DFT results

- yellow-phase cesium lead iodide, at the r2SCAN+rVV10 geometry: an optimally tuned hybrid with spin-orbit coupling computed energy band gap 3.36 eV
- PbHfO3 (Pbam): revPBE+D3 computed smallest valence-to-conduction band separation at the same k-point 2.67 eV [measured: band gap = 3.4 eV (perovskite, optical measurement)]
- L21 SnCuRh2: MACE-MPA-0 (a learned potential that was trained on PBE), at its own relaxed structure and not DFT's cell volume per atom 15.1 Å³ per atom [measured: volume = 14.51 Å³/atom (diffraction)]
- Hg3Se2Br2 (C2/m): vdW-DF2 cell volume per atom 33.7 Å³ per atom [measured: volume = 28.79 Å³/atom (diffraction)]
- alpha-potassium ytterbium tungstate: optB86b-vdW cell volume per atom 13.0 Å³ per atom
- hexagonal Mn3Ge (P63/mmc): BLYP E_f 0.04 eV atom⁻¹
- calcium oxide: r2SCAN NAC-corrected ω_max at Γ 563 1/cm, νLO(Γ) 563 1/cm [measured: zone-centre LO phonon = 557 cm⁻¹ (NaCl type)]
- CeN (Fm-3m): HSE06+D3 a 5.112 Å [measured: a = 5.02 Å (NaCl type)]
- InCsTe2 (C2/c): r2SCAN+D3 a 12.439 Å, b-axis length 12.439 Å, c-axis length 18.163 Å, β 99.75 degrees
- wurtzite-stannite Cu2CdGeS4 (Pmn21): PBE+D3 E_f -0.42 eV atom⁻¹
- Re2P (Pnma): r2SCANh bulk elastic modulus 331 GPa [measured: bulk modulus = 304 GPa (powder)]
- phosphoric acid (P21/c): BEEF-vdW cell volume per atom 11.0 Å³ per atom [measured: volume = 9.77 Å³/atom (295 K, diffraction)]
- potassium nonahydridorhenate (P-62m), using the r²SCAN-relaxed structure: DD-RSH-CAM with spin-orbit coupling computed smallest valence-to-conduction band separation at the same k-point 8.36 eV
- orthorhombic bixbyite manganese(III) oxide: optB88-vdW (remark: in its own antiferromagnetic order) magnetization M 0.00 μB/atom
- ErPdSb (F-43m): rev-vdW-DF2 G_iso 46.2 GPa, Young's modulus of a randomly oriented polycrystal 120 GPa, effective isotropic Poisson ratio 0.294, c11 152 GPa, c12 69.5 GPa, c13 69.5 GPa [measured: Young's modulus = 123 GPa (half-Heusler, polycrystal, spark plasma sintered, PEM)]
- Pt (Fm-3m): PBEsol cell volume per atom 15.0 Å³ per atom [measured: volume = 15.08 Å³/atom (diffraction)]
- zinc-blende ZnS: MS2 (remark: without LO-TO splitting) highest phonon wavenumber at q = 0 (without LO–TO splitting) 276 1/cm [measured: highest zone-centre phonon = 277 cm⁻¹ (Raman scattering at room temperature)]
- Pb2(VO)3(SeO3)5 (Pnma): revPBE (remark: it relaxed far from the starting structure) cell volume per atom 16.8 Å³ per atom [measured: volume = 14.74 Å³/atom (293 K, diffraction)]
- filled skutterudite Ru4LaSb12: B3LYP cell volume per atom 24.8 Å³ per atom
- Li3BO3 (P21/c): HSE06+D3 (remark: of the electrons alone, at long wavelengths) refractive index n 1.58, Δn 0.0670
- α-Zn2BaAs2, using the r²SCAN-relaxed structure: G₀W₀@r2SCAN computed smallest valence-to-conduction band separation at the same k-point 0.94 eV
- rock-salt LiCl (Fm-3m): HSE06+D3 NAC-corrected ω_max at Γ 423 1/cm, νLO(Γ) 423 1/cm [measured: zone-centre LO phonon = 398 cm⁻¹ (derived from TO frequency and measured dielectric constants, Lyddane-Sachs-Teller relation)]
- potassium tungstate (C2/m): HSE06 a 12.454 Å, b-axis length 6.198 Å, c-axis length 7.617 Å, β 116.29 degrees [measured: a = 12.39, b = 6.105, c = 7.56 Å (crystal structure determination, on the paper's own axes)]
- chalcopyrite zinc tin arsenide (I-42d): AM05 G_iso 33.0 GPa, Young's modulus of a randomly oriented polycrystal 83.4 GPa, effective isotropic Poisson ratio 0.262, c11 87.2 GPa, c12 44.3 GPa, c13 43.6 GPa [measured: Young's modulus = 97.7 GPa]